DFT results

r2SCAN meta-GGA gives TiCuAg2 in P4/nmm, no. 129 an E_form of 0.0 eV/atom.

r2SCAN meta-GGA predicts that SrCoGe3 in I4mm has an E_form of -0.3 eV/atom.

r²SCAN+rVV10 gives KGe3P3 in Pbam, no. 55 an E_form of -0.2 eV/atom.

r2SCAN meta-GGA gives Mn2Cu2Sn3 in Pnma, no. 62 an E_form of 0.0 eV/atom.

HSE06+D3 gives luzonite-type In3GaAs4 in P-43m, no. 215 an E_form of -0.3 eV/atom.

Experiment gives Y3Al5O12 (Ia-3d) a formation enthalpy of -7177 kJ/mol, or -3.719 eV/atom (298 K, calorimetry). r2SCAN meta-GGA predicts that YAG (Y3Al5O12) has an E_form of -3.6 eV/atom.

r2SCAN meta-GGA predicts that Pt5Ag2In in P4/mmm has an E_form of -0.2 eV/atom.

r2SCAN meta-GGA gives NaZrSb in P4/nmm, no. 129 an E_form of -0.6 eV/atom.

r²SCAN+rVV10 predicts that TlBiS2 in R-3m has an E_form of -0.5 eV/atom.

r2SCAN meta-GGA gives ScAl in Pbam, no. 55 an E_form of -0.5 eV/atom.

r2SCAN meta-GGA gives TiRuIrGa in F-43m an E_form of -0.9 eV/atom.

r2SCAN meta-GGA gives MoGeSi in P4/mmm, no. 123 an E_form of -0.3 eV/atom.

r2SCAN meta-GGA gives Ti2Nb3O7(PO4)3 in P2/c an E_form of -2.8 eV/atom.

r2SCAN meta-GGA gives Sr3CaZrO6 in R-3c, no. 167 an E_form of -3.3 eV/atom.

HSE06 hybrid DFT gives LuZnAsO in R-3m an E_form of -1.9 eV/atom.

HSE06 hybrid DFT gives Ce2Ho3Pa3O16 in P-4m2, no. 115 an E_form of -3.8 eV/atom.

r²SCAN+U+rVV10 gives CaNi(CO3)2 in R-3, no. 148 an E_form of -2.0 eV/atom.

r²SCAN+rVV10 gives Zn3WO6 in Pa-3 an E_form of -1.9 eV/atom.

DFT (PBEsol) predicts that Ti2VC3 in P63/mmc, no. 194 has an E_form of -0.8 eV/atom.

r2SCAN meta-GGA gives CoNi3Si8 in Pm-3m, no. 221 an E_form of -0.4 eV/atom.

r²SCAN+U predicts that Cu3MgO4 in P42/m has an E_form of -1.3 eV/atom.

r2SCAN meta-GGA predicts that MgNiInRhO6 in R3, no. 146 has an E_form of -1.5 eV/atom.

r2SCAN meta-GGA gives KB4CN3 in P-6m2, no. 187 an E_form of -1.0 eV/atom.

r2SCAN meta-GGA gives YThCo10 in Cmmm, no. 65 an E_form of -0.1 eV/atom.

r2SCAN meta-GGA gives Ti6AlC4 in Cmcm, no. 63 an E_form of -0.8 eV/atom.

r²SCAN+rVV10 predicts that LiNi4CoO6 in C2/m, no. 12 has an E_form of -1.4 eV/atom.

r²SCAN+rVV10 predicts that TlGa3(BO3)4 in R32, no. 155 has an E_form of -2.2 eV/atom.

HSEsol predicts that Sb2SiO5 in Cmc21, no. 36 has an E_form of -1.9 eV/atom.

HSE06 hybrid DFT predicts that Cd3TeO6 in R-3 has an E_form of -1.1 eV/atom.

r2SCAN meta-GGA gives HfV4O12 in R-3, no. 148 an E_form of -2.7 eV/atom.

r²SCAN+rVV10 predicts that LiAcMo6Se6S2 in P1, no. 1 has an E_form of -1.0 eV/atom.

r2SCAN meta-GGA predicts that Zr15GeO32 in P1, no. 1 has an E_form of -3.6 eV/atom.